Simulation summary

[the study of adsorption in BEEF-vdW (on RPBE's structures)] ScMoB2 (space group Amm2, No. 38), (001) surface plane: BEEF-vdW error estimate for E_ads(O) = 0.31 eV
[DFT-r2SCAN] MnAl2Si (space group P42nm, No. 102): calculated electronic band gap = 0.34 eV
[HSEsol] ordered In2TeSe1.875S0.125 (space group Cm, No. 8): heat of formation = -0.56 eV atom⁻¹
[r2SCAN+U] BaMn3O6 (space group C2/m, No. 12): ρ_calc = 5.64 g/cc, decomposition energy ΔE_d (compound minus competing phases) = 58 meV/atom, DOS at the Fermi level = 0.13 per eV per atom
[DFT-r2SCAN] HfNb2C2 (space group R-3m, No. 166), (01-15) surface plane: surface energy = 2.20 J/m^2
[DFT-r2SCAN] argutite (germanium oxide): calculated electronic band gap = 2.51 eV; vs measured: band gap = 4.68 eV (rutile, 10 K, optical absorption)
[DFT-r2SCAN] CaCuAs (space group P63/mmc, No. 194), (10-12) surface plane: VBM depth below vacuum = 3.39 eV
[DFT-HSE06] Hf3SnO8 (space group P-1, No. 2): calculated electronic band gap = 5.05 eV
[DFT-r2SCAN] Sr2Zn5Ga3 (space group P4mm, No. 99): α_V/3 at room temperature (r2SCAN, full QHA) = 22.0 10⁻⁶/K, degree of cancellation of the positive thermal expansivity contribution by negative-γ phonon modes at room temperature (r2SCAN meta-GGA) = 0.00 %
[r2SCAN+rVV10] LiY2Zn16 (space group R3m, No. 160): ρ_calc = 7.04 g/cc, decomposition energy ΔE_d (compound minus competing phases) = 2 meV/atom, atomization energy per atom = 2.25 eV atom⁻¹, DOS at the Fermi level = 0.29 per eV per atom
[DFT-r2SCAN] Hf2Zr2N3 (space group R-3m, No. 166): ρ_calc = 10.21 g/cc, decomposition energy ΔE_d (compound minus competing phases) = 4 meV/atom, atomization energy per atom = 7.21 eV atom⁻¹, DOS at the Fermi level = 0.34 per eV per atom
[DFT-r2SCAN] TiW2Re (space group F-43m), (211) surface: surface energy = 3.56 J/m^2
[an optimally tuned hybrid (PBE-based, from HSE06's permittivity)] zircon-type yttrium vanadate, permittivity: HSE06: short-range HFX fraction α_SR (tuned) = 22.7 %, position variance ⟨r²⟩ − ⟨r⟩² of the tuning Wannier function = 1.11 Å²
[band alignment (HSE06, as a correction to r2SCAN)] barium metasilicate (BaSiO3) (space group C2/c, No. 15), (10-1) surface plane: conduction-band discontinuity ΔE_C with respect to GaN (HSE06 hybrid functional) = 2.09 eV, E_v(GaN) − E_v at the HSE06 level = 0.98 eV, limiting energy barrier from GaN at the lowest-energy facet with the HSE06 hybrid functional = 0.98 eV
[first-order quasi-harmonic phonons in HSE06 (with r2SCAN's k-mesh correction)] TiNb3O6 (space group R-3): mean atomic volume at room temperature from the HSE06 hybrid functional with lattice vibrations included = 13.03 Å3/atom, fraction of the positive contribution to thermal expansion canceled by modes with negative Grüneisen parameters at room temperature (HSE06) = 1 %
[DFT-PBEsol] BiAlTeO6 (space group P312): net magnetic moment μ = 0.00 μB per atom
[DFT-r2SCAN] ScIrSi2 (space group Pnma, No. 62): net magnetic moment μ = 0.00 μB per atom
[HSE06+D3] Sn8Ge(SCN)7NSF8 (space group Cm, No. 8): heat of formation = -0.53 eV atom⁻¹
[DFT-r2SCAN] Sr9Ca17ZnO27 (space group R3m, No. 160), (11-23) surface plane (remark: may be polar): surface energy = 1.39 J/m^2
[DFT-r2SCAN] Ti4AlC3 (space group P63/mmc, No. 194), single rhenium impurity atom: E_sol(Re) = -0.04 eV, enthalpy of dissolution per Re atom at saturation = 0.54 eV, Re impurity relaxation volume Ω_rel = -4.7 Å³
[DFT-r2SCAN] MgCd2O3 (space group Cmc21): net magnetic moment μ = 0.00 μB per atom
[DFT-r2SCAN] Tb2Pd3Al9 (space group Cmcm, No. 63): V/N = 17.0 Å3/atom
[DFT-r2SCAN] ErRhP (space group Pnma, No. 62): bulk modulus B = 157 GPa
[DFT-r2SCAN] BaTiSi3O9 (space group P-6c2), (10-11) surface (remark: perhaps lowered by a distortion): surface energy = 1.33 J/m^2
[DFT-r2SCAN] TaNbC (space group P3m1, No. 156): heat of formation = -0.64 eV atom⁻¹
[DFT-r2SCAN] Eu2Si (space group Pnma): net magnetic moment μ = 4.67 μB per atom
[r2SCAN+rVV10] CsHg4Ga5Se12 (space group P1, No. 1), (001) surface plane: surface energy = 0.48 J/m^2
[DFT-r2SCAN] Hf6N5 (space group C2/m), (10-1) surface: work function Φ = 2.70 eV
[DFT-r2SCAN] Ti4MoCo (space group P3m1): V/N = 15.4 Å3/atom
[DFT-r2SCAN] Sc4SbTe3 (space group P63/mmc, No. 194): Wulff-averaged surface energy = 0.73 J/m^2, percentage area of the main crystallographic form in the equilibrium habit = 44 %, Wulff shape flatness = 1, Wulff shape elongation = 1.24, degree of sphericity of the equilibrium crystal habit = 0.93, energy of formation for a particle 5 nanometres in size = -1.158 eV atom⁻¹
[r2SCAN+rVV10] La2SbTe3 (space group P4/nmm, No. 129): V/N = 31.4 Å3/atom
[DFT-HSE06] tetragonal tungstic oxide (space group P4/nmm, No. 129): calculated direct gap E_g^dir = 1.74 eV; vs measured: WO3 (P21/c): smallest direct gap = 3.5 eV (direct optical gap, photoelectrochemical)